Calculated properties

When CaAl$_2$ZrO$_6$ [#155] is calculated with SevenNet-l3i5 (machine-learned potential), the volume is 10.1 Å³/atom.
When zinc-blende cadmium oxide is calculated with DFT-LDA (remark: without LO-TO splitting), the highest zone-center phonon frequency is 354 cm-1. Measurements on CdO (rocksalt, Fm-3m) find a highest zone-centre phonon of 262 cm⁻¹ (infrared measurements).
We ran GW (G₀W₀@PBE) on cubic perovskite lanthanum scandate and found that its calculated smallest direct gap is 3.849 eV. When LaScO3 (Pnma) is measured, the band gap is 6.0 eV (onset of optical conductivity).
We ran hybrid DFT (HSE06) on PbSnHfTiO$_6$ [#216] (remark: doubtful: the step to a band edge, which was taken from another method's bands, may not hold here) and found that its calculated band gap is 3.59 eV.
When GaBN$_2$ [#156] is calculated with PET-OMAD-S (machine-learned potential), the lowest optical phonon at the zone centre (negative if imaginary) is 253.3 cm⁻¹.
When MoTeC2Se2 [P2/m] is calculated with DFT (r2SCAN) (remark: doubtful: it includes the strain energy of another functional's geometry), the formation energy is 0.82 eV/atom.
We ran SevenNet-l3i5 (machine-learned potential) on TlBiSSe [P4/mmm] and found that its bulk modulus is 51 GPa.
When cubic perovskite cesium germanium bromide is calculated with SCAN, the volume is 33.6 Å³/atom.